First-principles data

Formula  Space group  Case  experiment  Theory  Remark  Heat of formation [eV per atom]
hexagonal PdAgSn₂Al₂  P6̄m2  -  -  PET-OMat-S (machine-learned potential)  -  -0.08
orthorhombic antimony(III) sulfide  Pnma  -  formation enthalpy = -151.7 kJ/mol (298 K, EMF of concentration cells)  DFT-LDA  doubtful: it includes the strain energy of another functional's geometry  -0.38
LiF  Fm-3m  -  formation enthalpy = -616 kJ/mol, or -3.192 eV/atom (298 K)  GGA-PBE  -  -3.07
Zr2MoN3  P-3m1  -  -  GGA-PBE  doubtful: it includes the strain energy of another functional's geometry  -1.23
monoclinic ordered In₀.₆₂₅Ga₀.₃₇₅P  C2  -  -  GGA-PBE  doubtful: it includes the strain energy of another functional's geometry  -0.07
tetragonal PbSi₄C₅  I4̄  -  -  DFT-LDA  -  0.12
hexagonal TlW₆O₁₈  P6mm  -  -  GGA-PBEsol  -  -2.16
monoclinic VSnTe₄  P2/m  -  -  PBE+D3(BJ)  -  -0.19
KCoHfF7  Cmcm  -  -  PBE+U  -  -3.44
tetragonal Mg₂CdGeO₄  P4mm  -  -  rev-vdW-DF2  -  -1.71
orthorhombic AuPb₂Ge₂  Aea2  -  -  SevenNet-0 (machine-learned potential)  -  0.05
orthorhombic Eu₃WC₇  Cmcm  -  -  PBE+U  -  0.38
hexagonal boron monoarsenide  P6̄m2  -  -  rev-vdW-DF2  -  0.42
orthorhombic AlC₂N  P222₁  -  -  GGA-PBEsol  -  0.37
MoTaSe₄  -  two-dimensional structure  -  PW91  doubtful: it includes the strain energy of another functional's geometry  -0.74
tetragonal YSc₂AlN₄  I4̄m2  -  -  PET-MAD-S 1.6 (machine-learned potential)  -  -1.77
orthorhombic PbB₂CGe  Ima2  -  -  GGA-PBE  doubtful: it includes the strain energy of another functional's geometry  0.64
tetragonal yttrium(III) oxide  P4₂/mcm  -  Y2O3 (Ia-3): formation enthalpy = -1907 kJ/mol (298 K)  SCAN  doubtful: it includes the strain energy of another functional's geometry  -3.62
orthorhombic BaFeV₂O₇  Pmn2₁  -  -  PBE+U  -  -2.43
orthorhombic Al₂PbSnO₆  Pmm2  -  -  SevenNet-l3i5 (machine-learned potential)  -  -1.59
orthorhombic ordered Ba₀.₅Sr₀.₅HfO₃  Amm2  -  -  GGA-PBEsol  -  -3.29
tetragonal K₂CaH₂Cl₂  P4/mmm  -  -  PBE+D3(BJ)  -  -1.35
trigonal Ga₂AlAs₃  P3m1  -  -  GGA-PBE  -  -0.39
orthorhombic ordered Cs₁.₅Na₁.₅OBr  Fmmm  -  -  SevenNet-0+D3(BJ) (machine-learned potential)  -  -1.45
monoclinic Hf₅C₅O₂  C2/m  -  -  WC  doubtful: it includes the strain energy of another functional's geometry  -1.38
Cu3Al  Pmmm  -  Cu3Al (phase not stated): formation enthalpy = -16.8 kcal/mol (298 K)  GGA-PBEsol  -  -0.15
cubic ordered Cd₀.₅Zn₀.₅Sc₂O₄  F4̄3m  -  -  GGA-PBE  doubtful: it includes the strain energy of another functional's geometry  -2.86
monoclinic ordered PtNiGa₁.₅Al₁.₅  Pm  -  -  DFT-LDA  doubtful: it includes the strain energy of another functional's geometry  -0.66
PbCuOS  Pmmm  -  -  GGA-PBE  -  -0.32
orthorhombic SbBN₂  Cmm2  -  -  rev-vdW-DF2  -  0.24
trigonal VSn₂S₃Se₃  P3m1  -  -  r2SCAN meta-GGA  doubtful: it includes the strain energy of another functional's geometry  -0.55
tetragonal Sr₂TiFeO₆  P4/mmm  -  -  GGA-PBEsol  -  -2.67